cubic Laves phase Cr2Nb, uniaxial strain ε = -0.8% along [001] / GGA-PBEsol / volume per atom 13.5 Å³ per atom; vs measured: unstrained Cr2Nb (Fd-3m): volume 14.13 Å³/atom (diffraction)
BaGeMg (P4/nmm) / SG4 / volume per atom 27.7 Å³ per atom; vs measured: volume 28.42 Å³/atom (diffraction)